First-principles data

Calculations on BiS2 (bismuth sulfide) (C2/m, No. 12) ([001] axis strained uniaxially by -1.6%) with rev-vdW-DF2 yield a hole mass (harmonic mean over directions) of 0.324 m_e, an energy relative to the unstrained cell of 0.991 meV/atom and a uniaxial stress, positive in tension of -0.766 GPa.
Calculations on C6H6BIO2 (P-1, No. 2) with DFT (r2SCAN) (remark: doubtful) yield a hole mass (harmonic mean over directions) of 4.272 m_e.
Calculations on CsSbTe2 (R3m, No. 160) (under +3.6% shear between [0001] and [11-20]) with hybrid DFT (HSE06) (remark: doubtful) yield a hole mass (harmonic mean over directions) of 1.268 m_e.
Calculations on C6H5I2N (P212121, No. 19) (ε_biax = +1% in the (010) plane) with r2SCAN+D3(BJ) yield a hole mass (harmonic mean over directions) of 3.804 m_e.
With rSCAN, we obtain for Al6N5As (R3, No. 146) (ε_biax = +1% in the (0001) plane, all other strains zero) a hole mass (harmonic mean over directions) of 0.829 m_e.
Calculations on MgCdZnSe3 (P63mc) (at 6 GPa) with TASK yield a hole mass (harmonic mean over directions) of 0.585 m_e.
Calculations on CaPdO3 (calcium palladium oxide) (P63/mmc, No. 194) with DFT (PBEsol) yield a hole mass (harmonic mean over directions) of 1.979 m_e.
Calculations on Mg3ZnPb2S4Se2 (P1, No. 1) (ε_biax = +1.5% in the (001) plane) with DFT (r2SCAN) (remark: doubtful) yield a hole mass (harmonic mean over directions) of 1.352 m_e.
With DFT (PBEsol), we obtain for RuAgF6 (ruthenium silver fluoride) (R-3, No. 148) ([0001] axis strained uniaxially by +1.2%) (remark: doubtful) a hole mass (harmonic mean over directions) of 3.428 m_e.
Calculations on Bi2O2Se (I4/mmm, No. 139) ([100] axis strained uniaxially by +0.75%) with DFT-LDA (remark: doubtful: the gap is so narrow that the bands may be inverted) yield a hole mass (harmonic mean over directions) of 0.429 m_e. As measured, unstrained Bi2O2Se (I4/mmm) has a hole mass of 0.3 m_e (single crystal, transverse, ARPES).
Calculations on PbMgZn2Te4 (lead magnesium zinc telluride) (P3m1, No. 156) with DFT-LDA yield a hole mass (harmonic mean over directions) of 0.495 m_e.
With DFT (r2SCAN), we obtain for Rb2TlPO4 (Imm2, No. 44) (remark: doubtful) a hole mass (harmonic mean over directions) of 1.711 m_e.
Calculations on Sc2Si4O11 (P-1, No. 2) (pressurized to 3 GPa) with r2SCAN+D3(BJ) (remark: doubtful) yield a hole mass (harmonic mean over directions) of 5.742 m_e.
With DFT (PBEsol), we obtain for Mg3TeSe2 (Immm, No. 71) (ε_biax = -2% in the (010) plane) a hole mass (harmonic mean over directions) of 0.416 m_e, an energy relative to the unstrained cell of 7.915 meV/atom and a mean in-plane stress, positive in tension of -2.976 GPa.
Calculations on SO2 (Aea2, No. 41) (pressurized to 0.5 GPa) with TM yield a hole mass (harmonic mean over directions) of 2.000 m_e.
With DFT (r2SCAN), we obtain for ordered Mg0.5Zn0.5S (P3m1, No. 156) a hole mass (harmonic mean over directions) of 0.550 m_e.
Calculations on CaK2Se2 (calcium potassium selenide) (P-3m1, No. 164) with PBEsol+D3(BJ) yield a hole mass (harmonic mean over directions) of 2.308 m_e.
Calculations on CO2-III with DFT-LDA yield a hole mass (harmonic mean over directions) of 2.198 m_e.
With rev-vdW-DF2, we obtain for BeCl2 (beryllium chloride) (Ibam, No. 72) (cell parameters taken from BeBr2) a hole mass (harmonic mean over directions) of 3.459 m_e.
With revTPSS, we obtain for IrAsS (Pmn21, No. 31) a hole mass (harmonic mean over directions) of 0.444 m_e.
Calculations on PbTiSe3 (lead titanium selenide) (Amm2, No. 38) with DFT (r2SCAN) yield a hole mass (harmonic mean over directions) of 0.724 m_e.
Calculations on C8H7ClO2Ru (P-1) (at 4 GPa) with r2SCAN+D3(BJ) (remark: doubtful) yield a hole mass (harmonic mean over directions) of 3.240 m_e.
With r2SCAN+rVV10, we obtain for Al3InS4F4 (P3m1, No. 156) a hole mass (harmonic mean over directions) of 2.160 m_e.
Calculations on C8H12O4 (P-1, No. 2) (pressurized to 8 GPa) with TASK yield a hole mass (harmonic mean over directions) of 1.908 m_e.
Calculations on AlAsSiS (P3m1, No. 156) (ε_biax = -0.5% in the (0001) plane) with rev-vdW-DF2 yield a hole mass (harmonic mean over directions) of 0.432 m_e, a median energy of the optical transitions of 4.512 eV, an energy relative to the unstrained cell of 0.523 meV/atom and a mean in-plane stress, positive in tension of -0.713 GPa.
With DFT (r2SCAN), we obtain for Mg3Ga2P4 (C2/c) (at 6 GPa) a hole mass (harmonic mean over directions) of 0.451 m_e.
Calculations on wolframite-type ScTaO4 (P2/c, No. 13) with TM yield a hole mass (harmonic mean over directions) of 3.141 m_e.
With DFT (PBEsol), we obtain for BaPb2Te3 (barium lead telluride) (P-3m1, No. 164) (ε_biax = +1% in the (0001) plane, all other strains zero) a hole mass (harmonic mean over directions) of 0.281 m_e, a median energy of the optical transitions of 2.759 eV, an energy relative to the unstrained cell of 1.745 meV/atom and a mean in-plane stress, positive in tension of 0.820 GPa.
Calculations on BaSrCa2S8 (barium strontium calcium sulfide) (P422, No. 89) with DFT (PBEsol) yield a hole mass (harmonic mean over directions) of 0.466 m_e.
Calculations on AlBN2 (P-4m2, No. 115) (ε_biax = -1.5% in the (110) plane) with DFT (PBEsol) (remark: doubtful) yield a hole mass (harmonic mean over directions) of 0.871 m_e.
Calculations on C2H6Hg2O6S2 (C2/c) (at 6 GPa) with rVV10 yield a hole mass (harmonic mean over directions) of 1.463 m_e.
With DFT (r2SCAN), we obtain for Zn3InBiSe6 (zinc indium bismuth selenide) (R3, No. 146) (remark: doubtful) a hole mass (harmonic mean over directions) of 0.724 m_e.